We ran PBEsol on hexagonal AgCuN (space group P-6m2) and found that its enthalpy of formation is 0.57 eV/atom.
We ran rSCAN on AgZn (space group R-3m) (remark: doubtful: it includes the strain energy of another functional's geometry) and found that its enthalpy of formation is -0.01 eV/atom. Experiment gives AgZn (Pm-3m) a formation enthalpy of -13 kJ/mol.
We ran SevenNet-l3i5 (machine-learned potential) on tetragonal EuSi3 (space group P4/mmm) and found that its enthalpy of formation is -0.08 eV/atom.
When α-quartz silicon dioxide is calculated with PBEsol, the enthalpy of formation is -2.88 eV/atom. In experiments on SiO2 (P3221), the formation enthalpy is -910 kJ/mol (α quartz, 298 K).